First-principles data

Within r2SCAN+rVV10, ScZn3C2 in P6/mmm, hexagonal is found to have a computed bandgap of 0.0 eV.

Within MS2, NbWMo5 in Fmm2, orthorhombic (+0.8% strain applied along the [001] axis) is found to have a computed bandgap of 0.0 eV.

Within r2SCAN, L21 Cu2CoSn (8 GPa) is found to have a computed bandgap of 0.0 eV.

GeC3O8 in C2, monoclinic (keeping the SiC3O8 lattice) was studied in HSE06, where its computed bandgap equals 6.5 eV.

Within PBE+D3(BJ), cesium lead tribromide in Pnma, orthorhombic is found to have a computed bandgap of 2.8 eV.

Within PBE0@PBE, Zn2In2O5 in P6_3/mmc, hexagonal (+3% biaxial strain parallel to (0001), zero out-of-plane strain) is found to have a computed bandgap of 2.9 eV. In experiments on Zn2In2O5 (phase not stated), the band gap is 2.9 eV (3.6e+20 carriers per cm³).

Within optB88-vdW, MoSSe in P6_3mc, hexagonal is found to have a computed bandgap of 0.8 eV. Experimentally, MoSSe (P3m1) has a band gap of 1.96 eV (film, 1 layer, 13 K, scanning tunnelling spectroscopy).

AuAlO3 in C2/c, monoclinic was studied in PBE, where its computed bandgap equals 1.4 eV.

Within rev-vdW-DF2, silicon dioxide in P3_121, trigonal (5 GPa) is found to have a computed bandgap of 5.8 eV. In experiments on SiO2 (hexagonal, P3121) at ambient pressure, the band gap is 8.9 eV (direct).

Within PBEsol, Fe7Pd in Cmmm, orthorhombic (+1% strain applied along the [100] axis) is found to have a computed bandgap of 0.0 eV.

PtZnO2 in P4/nmm (-2.25% biaxial strain in the (001) plane) was studied in HSE06@PBE, where its computed bandgap equals 2.3 eV.

In3Al2As5 in R3m, rhombohedral was studied in r2SCAN, where its computed bandgap equals 0.8 eV.

Within PBE, LuBi2O4Br in P4/mmm, tetragonal is found to have a computed bandgap of 1.5 eV.

Sc2InN3 in Immm, orthorhombic (-2% strain applied along the [010] axis) was studied in LDA, where its computed bandgap equals 1.0 eV.

rock-salt sodium iodide (ε_biax = -0.5% in the (111) plane) was studied in PBE0, where its computed bandgap equals 5.5 eV. Experiment gives unstrained NaI (Fm-3m) a band gap of 5.9 eV (300 K, Tl-activated scintillator).

Sn2BiSb3Te8 in Cm, monoclinic (ε_biax = -1.5% in the (100) plane) was studied in PBE, where its computed bandgap equals 0.2 eV.

Within PBE0, GeSi3 in P3m1 is found to have a computed bandgap of 1.6 eV.

HfSiC2 in R3m, rhombohedral was studied in HSE06@PBE, where its computed bandgap equals 2.1 eV.

Within HSE06@PBE, WMoSe2Te2 in P-6m2 (-1% uniaxial strain along [11-20]) is found to have a computed bandgap of 1.1 eV.

Within PBEsol, Zn3HgSe4 in Pm, monoclinic is found to have a computed bandgap of 0.4 eV.

SrSnO3 in Imma (-4.5% biaxial strain in the (001) plane, other dimensions held) was studied in HSE06@PBE, where its computed bandgap equals 4.4 eV. As measured, unstrained SrSnO3 (Pnma) has a band gap of 3.9 eV (powder, 295 K, UV-Vis-NIR reflectance).

MgZn3O4 in Pm, monoclinic (ε_biax = +1.5% in the (010) plane) was studied in PBEsol+D3, where its computed bandgap equals 1.2 eV. Measurements on Mg0.25Zn0.75O (alloy, wurtzite, P63mc) find a band gap of 3.8 eV (film, 300 K, optical absorption).

Within HSE06@PBE, NaAgGa2S4 in C2/m, monoclinic (1 GPa) is found to have a computed bandgap of 1.9 eV.

Ni3AgCu2Sn2 in Cmmm, orthorhombic (ε_biax = -0.8% in the (100) plane) was studied in r2SCAN, where its computed bandgap equals 0.0 eV.